First-principles data

A 2D sheet of Si3H (+1% biaxial strain in its plane) was studied in PET-MAD-S 1.6 (machine-learned potential) (remark: without LO-TO splitting), where its highest-frequency Γ mode without LO–TO splitting equals 2160 1/cm.
A sheet of WSSe (+1.2% biaxial strain in its plane) was studied in GFN1-xTB (tight binding) (remark: without LO-TO splitting), where its highest-frequency Γ mode without LO–TO splitting equals 416 1/cm.
Within PBEsol, KAgTe [P4/nmm] (+0.5% uniaxial strain along [100]) (remark: without LO-TO splitting) is found to have a highest-frequency Γ mode without LO–TO splitting of 133 1/cm.
SiGe [I-4m2] (-2.4% biaxial strain in the (001) plane, other dimensions held) was studied in Tersoff (force field) (remark: without LO-TO splitting), where its highest-frequency Γ mode without LO–TO splitting equals 542 1/cm. Experiment gives Si0.5Ge0.5 (diamond-type random alloy, Fd-3m) a highest zone-centre phonon of 490 cm⁻¹ (film, 300 K, Raman scattering).
KFeHf2O6 [Pmmm] was studied in PET-OMat-S (machine-learned potential) (remark: without LO-TO splitting), where its highest-frequency Γ mode without LO–TO splitting equals 710 1/cm.
Ge3Si5 [Cmm2] (at 2 GPa) was studied in GFN1-xTB (tight binding) (remark: without LO-TO splitting), where its highest-frequency Γ mode without LO–TO splitting equals 455 1/cm.
Within PBEsol, zinc-blende HgSe [F-43m] (+1.2% biaxial strain in the (001) plane) (remark: without LO-TO splitting) is found to have a highest-frequency Γ mode without LO–TO splitting of 125 1/cm. Experiment gives unstrained HgSe (F-43m) a highest zone-centre phonon of 133 cm⁻¹ (90 K, Raman scattering).
NaAgClBr [R3m] (+3% biaxial strain in the (0001) plane, other dimensions held) was studied in PBE+D3 (remark: without LO-TO splitting), where its highest-frequency Γ mode without LO–TO splitting equals 156 1/cm.
Ta2WTiO8 [Pm] was studied in MACE-MPA-0 (machine-learned potential) (remark: doubtful: it relaxed to a cell whose proportions differ from the given one's by over 8%; without LO-TO splitting), where its highest-frequency Γ mode without LO–TO splitting equals 676 1/cm.
HfMo2N3 [P-3m1] was studied in SevenNet-l3i5 (machine-learned potential) (remark: without LO-TO splitting), where its highest-frequency Γ mode without LO–TO splitting equals 540 1/cm.
Within PET-OMAD-S (machine-learned potential), AuZn2InSe4 [I-42m] (remark: without LO-TO splitting) is found to have a highest-frequency Γ mode without LO–TO splitting of 216 1/cm.
Within r2SCAN, ScLuF6 [P2/m] (on the lattice of YLuF6) (remark: without LO-TO splitting) is found to have a highest-frequency Γ mode without LO–TO splitting of 472 1/cm.
Within revTPSS, Li2ClF [P4/mmm] (remark: without LO-TO splitting) is found to have a highest-frequency Γ mode without LO–TO splitting of 497 1/cm.
Within PBEsol, α-cristobalite SiO2 [P41212] (remark: without LO-TO splitting) is found to have a highest-frequency Γ mode without LO–TO splitting of 1177 1/cm. Measurements on SiO2 (P41212) find a highest zone-centre phonon of 1196 cm⁻¹ (powder, infrared spectroscopy).
ordered Ga0.5Al0.5As0.5Sb0.5 [P3m1] was studied in r2SCAN (remark: without LO-TO splitting), where its highest-frequency Γ mode without LO–TO splitting equals 325 1/cm.
high-pressure hexagonal Li2CO3 was studied in PBE (remark: without LO-TO splitting), where its highest-frequency Γ mode without LO–TO splitting equals 1379 1/cm. In the lab, Li2CO3 (C2/c) shows a highest zone-centre phonon of 1468 cm⁻¹ (powder, ATR infrared spectroscopy).